Simulation summary

* La-Ir-Ga compound LaIrGa3 (space group I4mm): r²SCAN mass density 9.019 g/cm3, ⟨dNN⟩ 2.619 Å, length of lattice vector a 4.341 Å, cell length c 10.56 Å, mean distance d_avg of the 5 nearest atoms from the Ir site 2.484 Å
* La4Sb2S3 (space group P-3m1): r²SCAN+rVV10 (remark: doubtful: it includes the strain energy of another functional's geometry) E_form -1.94 eV atom⁻¹
* W2Se3Te (space group Imm2): vdW-DF-C09 electron effective mass m* 0.48 mₑ
* CsWBr6 (space group R-3m), +4.5% biaxial strain in the (0001) plane, other dimensions held: GGA-PBEsol calculated band gap 0.00 eV
* bismuth gallium fluoride BiGaF6 (space group R-3), +1% (11-20) biaxial strain: PBE0+SOC (remark: without LO-TO splitting) ω_max(Γ) 603 cm⁻¹
* Ca2Ge3O8 (space group C2/m): HSE06 calculated band gap 5.06 eV
* Ti-Mo-Au compound Ti3Mo3Au2 (space group R32): GGA-PBEsol volume per atom 15.7 Å^3/atom
* Cd2Mg2SSe3 (space group Amm2): HSE06 (remark: without LO-TO splitting) ω_max(Γ) 309 cm⁻¹
* Mg-Cu-Al compound MgCuAl (space group Imma): GGA-PBEsol (remark: without LO-TO splitting) ω_max(Γ) 433 cm⁻¹
* Ag-Cu-Al compound AgCuAl4 (space group P4/mmm): vdW-DF2 volume per atom 18.8 Å^3/atom
* alpha-gallium(III) nitride, +2% (10-10) biaxial strain: PBE0 calculated smallest valence-to-conduction band gap at the same k-point 3.559 eV, elastic strain energy 11.26 meV atom⁻¹, average in-plane stress (tensile positive) 7.825 GPa; vs measured: unstrained GaN (P63mc): band gap 3.44 eV (direct)
* chalcopyrite GaP0.5As0.5: r²SCAN volume per atom 21.5 Å^3/atom
* Cd2Hg3ZnS6 (space group Cm): GAM volume per atom 26.4 Å^3/atom
* Ta-Pt compound TaPt2 (space group I4/mmm): optB86b-vdW volume per atom 16.2 Å^3/atom; vs measured: TaPt2 (Cmcm): volume 15.90 Å³/atom (diffraction)
* Ti2TaRh (space group P4/mmm): GGA-PBEsol resistivity ρ at 300 K 32.7 μΩ cm
* ordered MgSe0.5Te0.5 (space group P4/mmm): LDA softest optical mode frequency at q = 0 (negative if unstable) 44.14 cm⁻¹
* Ga2AlPAs2 (space group P3m1), (0001) biaxial strain, ε∥ = +1.5%, ε⊥ = 0: evGW0@r²SCAN calculated band gap 1.88 eV
* Cs2NaRhI4Br2 (space group C2/m): MGGAC (remark: doubtful) harmonic mean of the directional hole effective masses 1.405 mₑ
* InAlPSb (space group P2221): PBEsol+D3(BJ)+SOC (remark: doubtful: the gap is so narrow that the bands may be inverted) harmonic mean of the directional hole effective masses 0.122 mₑ
* Nb-Rh compound Nb4Rh (space group I4/m): vdW-DF-cx DOS within ~0.2 eV of EF 0.732 states/eV per atom
* Mg2CdZnSe4 (space group R3m): GGA-PBEsol (remark: without LO-TO splitting) ω_max(Γ) 319 cm⁻¹
* Al3As2Sb (space group P3m1), at 2 GPa: GGA-PBEsol volume per atom 24.2 Å^3/atom
* V-Cr-Ni compound VCrNi8 (space group P4/m): r²SCAN (remark: without LO-TO splitting) ω_max(Γ) 283 cm⁻¹
* CuAg2Sn (space group I4/mmm): r²SCAN (remark: without LO-TO splitting) ω_max(Γ) 153 cm⁻¹
* sodium calcium lutetium hydride NaCaLuH6 (space group P-6), (0001) biaxial strain, ε∥ = -1.5%, ε⊥ = 0: r²SCAN+SOC elastic strain energy 1.954 meV atom⁻¹, average in-plane stress (tensile positive) -2.002 GPa
* Hg4BrCl5I2 (space group Fmm2): HISS calculated band gap 2.37 eV
* Sc2CuAl (space group Amm2): GGA-PBEsol volume per atom 18.5 Å^3/atom
* Sc2LaCu (space group P4mm): PET-OMat-S (machine-learned potential) compression modulus 52 GPa
* anatase-type TaNO: BEEF-vdW volume per atom 13.4 Å^3/atom; vs measured: TaNO (P21/c): volume 10.76 Å³/atom (diffraction)
* Zn2SSe (space group I-42d): HSE06 calculated smallest valence-to-conduction band gap at the same k-point 2.747 eV
* CdSnSSe (space group P-6m2): HSE06 E_form -0.45 eV atom⁻¹
* Cu-Ga-Al compound CuGaAl (space group P4/nmm): r²SCAN resistivity ρ at 300 K 6.0 μΩ cm